Calculated properties

1. double perovskite LiLa2NbO6(010) surface, 11.5 Å slab: PBEsol computed smallest direct gap 3.171 eV
2. GeSbTe3 [R-3], sheet, 2 layers: HSE06+D3 computed smallest direct gap 1.191 eV
3. Cd2ZnSe3 [P3m1], (11-20) surface, 4.2 Å film: HISS computed smallest direct gap 3.274 eV; vs expt.: bulk Cd2ZnSe3 (alloy, P63mc): band gap 1.99 eV (295 K, photoluminescence)
4. ordered HfS1.5Te0.5 [C2/m], 2D slab, N = 4 layers: r²SCAN computed smallest direct gap 0.320 eV